Calculated properties

Crystal  Symmetry  Case  Functional  Remark  Result  lab value
SiGe  I-4m2  -  DFT (LDA)  -  atomic volume 16.3 Å³/atom  -
Sn7Ge3Si2  P3m1  -  HSEsol  -  theoretical band gap Eg 0.15 eV  -
Li2TaNbO6 (lithium tantalum niobium oxide)  R3  biaxially strained by +2.4% in the (0001) plane, cell otherwise fixed  PET-MAD-S 1.6 (machine-learned potential)  -  strain-induced change in total energy 12.81 meV atom⁻¹; average in-plane stress (σxx + σyy)/2 (tensile > 0) 7.453 GPa  -
MoCl3  -  sheet, +3.6% biaxial strain in its plane  rSCAN  -  electron affinity (EA) 5.16 eV  -
WMo2Si6  C222  -2.4% uniaxial strain along [001]  DFT-PBEsol  -  atomic volume 13.1 Å³/atom  -
Sn3Ge4Se7  C2/m  -  PET-OMat-S (machine-learned potential)  -  compression modulus 43 GPa  -
CaC2-type lanthanum dicarbide  -  -  PBE+D3(BJ)  -  elastic stiffness constant C13 24.29 GPa; elastic stiffness constant C33 385.1 GPa; elastic stiffness constant C44 8.89 GPa  -
In3Ga2P5 (indium gallium phosphide)  R3m  -  SevenNet-0 (machine-learned potential)  -  VRH shear modulus G 26.59 GPa; modulus of elasticity (Hill average) 69.54 GPa; elastic stiffness constant C11 96.96 GPa; elastic stiffness constant C12 42.42 GPa; elastic stiffness constant C13 40.30 GPa; elastic stiffness constant C33 102.5 GPa  -
SrSc2B2O7  R32  on the lattice of BaSc2B2O7  DFT-r2SCAN  -  mean nearest-neighbour (NN) spacing 1.628 Å; ⟨d⟩ from the Sr site to its 6 NNs 2.673 Å  -
Ge2SSe  -  sheet  DFT-HSE06  -  theoretical band gap Eg 1.28 eV  -
Ru2Cu intermetallic  P4/mmm  -  DFT-PBEsol  doubtful: it includes the strain energy of another functional's geometry  ΔHf 1.16 eV atom⁻¹  -
HgCd3S3Se  P3m1  -  DFT-r2SCAN  -  frequency of the lowest Γ-point optical mode (negative values denote imaginary frequencies) 24.39 cm⁻¹  -
α-VSO5  P4/n  ferromagnetic configuration  DFT (LDA)  -  highest spin magnetic moment among all atomic sites 1.096 μB  -
In2AlP3 (indium aluminum phosphide)  P3m1  under biaxial strain of +2% in the (11-20) plane  GW (G0W0 from PBE)  -  theoretical band gap Eg 1.31 eV  -
TiMoSi2 (titanium molybdenum silicide)  Pmm2  -  DFT-PBEsol  -  atomic volume 14.4 Å³/atom  -
HfGa intermetallic  P-6m2  -  DFT-PBEsol  -  mean density of states in a window of roughly ±0.2 eV centred on EF 1.068 states/eV per atom; Fermi-surface average of vF 3.946 10⁵ m/s  -
rock-salt zirconium nitride  Fm-3m  -  WC  -  N(EF) 0.339 states/eV per atom; Fermi-surface average of vF 10.15 10⁵ m/s  -
Nd2CuO4  I4/mmm  +0.75% uniaxial strain along [001]  DFT (LDA)  -  average lateral strain -0.119 %  -
GeSiO4  F-43m  -  DFT-PBEsol  -  ΔHf -2.22 eV atom⁻¹  -
VWSi4 (vanadium tungsten silicide)  C2/m  uniaxial ε_[010] = +3%, ε⊥ = 0  DFT-r2SCAN  -  theoretical band gap Eg 0.00 eV  -
YSc2In3N6 (yttrium scandium indium nitride)  P3m1  under biaxial strain of -1% in the (0001) plane  PET-MAD-S 1.6 (machine-learned potential)  -  strain-induced change in total energy 3.244 meV atom⁻¹; average in-plane stress (σxx + σyy)/2 (tensile > 0) -4.291 GPa  -
indium bismuthide  P4/mmm  -  DFT-PBEsol  -  theoretical band gap Eg 0.00 eV  -
AlB5As6  Amm2  -  MACE-MPA-0+D3(BJ) (machine-learned potential)  doubtful: it relaxed to a cell whose proportions differ from the given one's by over 8%  atomic volume 20.3 Å³/atom  -
Ge3As4  P63/m  -  DFT-PBE  doubtful  ΔHf 0.19 eV atom⁻¹  -
InAl3O6 (indium aluminum oxide)  R3  -  DFT-r2SCAN  -  atomic volume 9.4 Å³/atom  -
tantalum pentoxide  Cmmm  under biaxial strain of -1% in the (100) plane  PET-OMAD-S (machine-learned potential)  -  atomic volume 13.6 Å³/atom  unstrained Ta2O5 (Pmmm): volume = 12.73 Å³/atom (diffraction)
hcp ruthenium  P63/mmc  -  WC  -  atomic volume 13.5 Å³/atom  volume = 13.55 Å³/atom (diffraction)
Ba5SnO6 (barium tin oxide)  -  two-dimensional crystal, lattice fixed to that of Pb5SnO6  HSE06@PBE  doubtful  electron affinity (EA) 1.34 eV  -
Pt2Mo-type VNi2  Immm  -  DFT-PBEsol  -  mean density of states in a window of roughly ±0.2 eV centred on EF 0.855 states/eV per atom; Fermi-surface average of vF 3.494 10⁵ m/s  -
Ca3MgO4  P4/mmm  -  DFT-r2SCAN  -  compression modulus 122 GPa  -
Ba2GaTaO6 (barium gallium tantalum oxide)  P4/mmm  under biaxial strain of +2.4% in the (100) plane  DFT-PBEsol  without LO-TO splitting  highest optical phonon frequency at Γ 664 cm⁻¹  -
Zn5Se4Te  I-4m2  +4.5% shear, axes [110] and [001]  DFT-PBEsol  -  harmonic average of the effective mass of holes over crystal directions 0.221 m0; strain-induced change in total energy 5.530 meV atom⁻¹; shear stress component 1.671 GPa  -